{"compound": "monoclinic WReSe4", "space_group": "Cm", "system": "2D form, 1 layer", "method": "r2SCAN", "work function φ [eV]": 4.4}
{"compound": "NbSe2", "space_group": "P63/mmc", "system": "sheet, 3 layers", "method": "PBE+D3(BJ)", "work function φ [eV]": 5.6, "lab value": "NbSe2 (P63/mmc): work function 5.9 eV"}
{"compound": "rhombohedral CoNiSi4", "space_group": "R-3m", "system": "(11-20) face, 5.7 Å film", "method": "PBE", "work function φ [eV]": 4.9}
{"compound": "trigonal PtNiAl3", "space_group": "P3m1", "system": "(11-20) face, 4.1 Å film", "method": "r2SCAN+rVV10", "work function φ [eV]": 4.8}